Computed values

Q: What does SOGGA give for S substituting for O (next to 1 Co) in Sr4TiCoO8 (Cmmm) (1 in 16) (remark: doubtful)?
A: The calculated widest gap near the Fermi level is 0.282 eV.

Task: estimate the HSE06 result for Sc5InN6 (Pmmm).
Answer: calculated widest gap near the Fermi level 1.499 eV and calculated gap between filled and empty levels 1.499 eV

Task: estimate the HSE06 result for substitutional silver on the magnesium site (Ag_Mg) in MgBeSn2As4 (I-4) (1 in 4).
Answer: calculated widest gap near the Fermi level 0.823 eV and calculated gap between filled and empty levels 0.000 eV

Experiment gives undoped Al4C3 (R-3m) a band gap of 2.3 eV (single crystal, optical absorption).
Task: estimate the r2SCAN result for substitutional tungsten on the aluminum site (W_Al) (4-fold site) in rhombohedral Al4C3 (R-3m) (1 in 28).
Answer: calculated widest gap near the Fermi level 1.233 eV and calculated gap between filled and empty levels 0.000 eV

Q: What does LDA give for neutral potassium on the thallium site (K_Tl) in K2TlCl3 (Immm) (30-atom cell)?
A: The calculated widest gap near the Fermi level is 3.982 eV and the calculated gap between filled and empty levels is 3.982 eV.

Task: estimate the r2SCAN result for N substituting for O (site 1 of 2) in La3LuO6 (R-3) (1 in 24) (remark: doubtful).
Answer: calculated widest gap near the Fermi level 2.358 eV

Task: estimate the HSE06 result for neutral interstitial gallium (Ga_i) in Ga4BNP4 (Cm) (30-atom cell).
Answer: calculated widest gap near the Fermi level 0.730 eV and calculated gap between filled and empty levels 0.000 eV

Task: estimate the GW (G₀W₀@HSE06) result for PbSn2S2Se (P21).
Answer: calculated widest gap near the Fermi level 0.399 eV and calculated gap between filled and empty levels 0.399 eV

Q: What does vdW-DF2 give for Sb substituting for Zn in CdHg2ZnTe4 (P-42m) (1 in 4)?
A: The calculated widest gap near the Fermi level is 0.336 eV and the calculated gap between filled and empty levels is 0.000 eV.

Task: estimate the HSE06 result for substitutional sulfur on the nitrogen site (S_N) (6-fold site) in Sr2BN2F (Pnma) (1 in 16).
Answer: calculated widest gap near the Fermi level 1.715 eV, calculated gap between filled and empty levels 1.715 eV, net spin moment of the cell 1 μB and largest spin moment on one atom 0.090 μB

As measured, Al0.6Ga0.4N (alloy, wurtzite, P63mc) has a band gap of 4.72 eV (film, 295 K, optical transmission).
Task: estimate the HSE03 result for Ga2Al3N5 (R3m).
Answer: calculated widest gap near the Fermi level 3.968 eV and calculated gap between filled and empty levels 3.968 eV

Task: estimate the HSE06 result for a neutral sulfur vacancy (V_S) (site 1 of 6) in MgCd2S3 (Cm) (36-atom cell).
Answer: calculated widest gap near the Fermi level 2.467 eV and calculated gap between filled and empty levels 2.467 eV

Task: estimate the HSE06 result for substitutional selenium on the oxygen site (Se_O) (site 2 of 3) in SrTa4O11 (P6322) (1 in 22).
Answer: calculated widest gap near the Fermi level 3.346 eV and calculated gap between filled and empty levels 3.346 eV

In experiments on undoped BN (zincblende, F-43m), the band gap is 6.4 eV (300 K).
Q: What does PBEsol give for substitutional platinum on the boron site (Pt_B) in BN (F-43m) (1 in 27) (remark: doubtful: the moment doesn't fit the electron count, so bands are partly filled on this k-mesh)?
A: The calculated widest gap near the Fermi level is 2.059 eV and the calculated gap between filled and empty levels is 0.000 eV.

Q: What does r2SCAN give for Mg3Cd3S2Se4 (Cm)?
A: The calculated widest gap near the Fermi level is 2.159 eV and the calculated gap between filled and empty levels is 2.159 eV.

Task: estimate the HSE06+D3(BJ) result for a neutral F interstitial in MgSnO2 (Aem2) (32-atom cell) (remark: doubtful: a missing or small moment may come from starting with too little spin, or none).
Answer: calculated widest gap near the Fermi level 1.967 eV and calculated gap between filled and empty levels 0.000 eV

Experiment gives undoped Cu2CdSnSe4 (I-42m) a band gap of 0.89 eV.
Q: What does r2SCANh give for substitutional sodium on the copper site (Na_Cu) in stannite Cu2CdSnSe4 (1 in 8) (remark: doubtful)?
A: The calculated widest gap near the Fermi level is 0.605 eV.

Task: estimate the HISS result for a neutral gallium vacancy (V_Ga) in ZnGa2SnN4 (Pmm2) (32-atom cell) (remark: doubtful).
Answer: calculated widest gap near the Fermi level 1.318 eV

Task: estimate the DD-RSH-CAM result for substitutional nitrogen on the oxygen site (N_O) (next to 1 Be) in K2BeO2 (P21/c) (1 in 16) (remark: doubtful).
Answer: calculated widest gap near the Fermi level 5.521 eV

Q: What does HSE06 give for NaGeP (R3m)?
A: The calculated widest gap near the Fermi level is 1.156 eV and the calculated gap between filled and empty levels is 1.156 eV.

Q: What does WC give for Nb substituting for Si in SrSiO3 (Pm-3m) (25% Nb)?
A: The calculated widest gap near the Fermi level is 2.708 eV and the calculated gap between filled and empty levels is 0.000 eV.

Q: What does HSE06 give for a neutral germanium vacancy (V_Ge) (site 1 of 2) in Ge2HfTiO6 (R3m) (40-atom cell)?
A: The calculated widest gap near the Fermi level is 3.195 eV and the calculated gap between filled and empty levels is 0.000 eV.

Task: estimate the RS-DDH result for Bi2OSF2 (Pmc21).
Answer: calculated widest gap near the Fermi level 3.588 eV and calculated gap between filled and empty levels 3.588 eV

Experimentally, CdS0.6Te0.4 (alloy) has an optical gap of 1.54 eV (film, direct allowed transition, Tauc plot).
Task: estimate the PBEsol result for substitutional arsenic on the sulfur site (As_S) (site 2 of 3) in Cd5S3Te2 (Cm) (1 in 9) (remark: doubtful: the moment doesn't fit the electron count, so bands are partly filled on this k-mesh).
Answer: calculated widest gap near the Fermi level 0.208 eV and calculated gap between filled and empty levels 0.000 eV

Q: What does r2SCAN+D4 give for Ga3Al4BN8 (Cm)?
A: The calculated widest gap near the Fermi level is 3.469 eV and the calculated gap between filled and empty levels is 3.469 eV.

Task: estimate the TASK result for CdHgZn2S4 (P-42m).
Answer: calculated widest gap near the Fermi level 2.157 eV and calculated gap between filled and empty levels 2.157 eV

Q: What does HSE12 give for 2H delafossite CuAlO2?
A: The calculated widest gap near the Fermi level is 4.041 eV and the calculated gap between filled and empty levels is 4.041 eV.

Q: What does r2SCAN give for a neutral argon interstitial defect (Ar_i) in CdIn2GeN4 (I-42m) (32-atom cell)?
A: The calculated widest gap near the Fermi level is 0.311 eV and the calculated gap between filled and empty levels is 0.000 eV.

Q: What does MS1 give for K2Li2RhO4 (C2/m)?
A: The calculated widest gap near the Fermi level is 1.504 eV and the calculated gap between filled and empty levels is 0.024 eV.

Task: estimate the DD-r2SCANH result for a neutral sulfur vacancy (V_S) (site 1 of 3) in Cd4Hg2S5Te (C222) (24-atom cell).
Answer: calculated widest gap near the Fermi level 2.243 eV and calculated gap between filled and empty levels 2.243 eV

Task: estimate the PBEsol result for substitutional iron on the ruthenium site (Fe_Ru) in NaSr3RuO6 (R-3c) (1 in 4) (remark: not the ground state).
Answer: calculated widest gap near the Fermi level 0.311 eV and calculated gap between filled and empty levels 0.311 eV

In experiments on undoped Pb3O4 (red lead, P42/mbc), the band gap is 2.25 eV.
Task: estimate the r2SCANh result for substitutional manganese on the lead site (Mn_Pb) (site 2 of 2) in Pb3O4 (Pbam) (1 in 12) (remark: doubtful: the moment doesn't fit the electron count, so bands are partly filled on this k-mesh).
Answer: calculated widest gap near the Fermi level 1.309 eV, calculated gap between filled and empty levels 0.000 eV, net spin moment of the cell 4 μB and largest spin moment on one atom 3.649 μB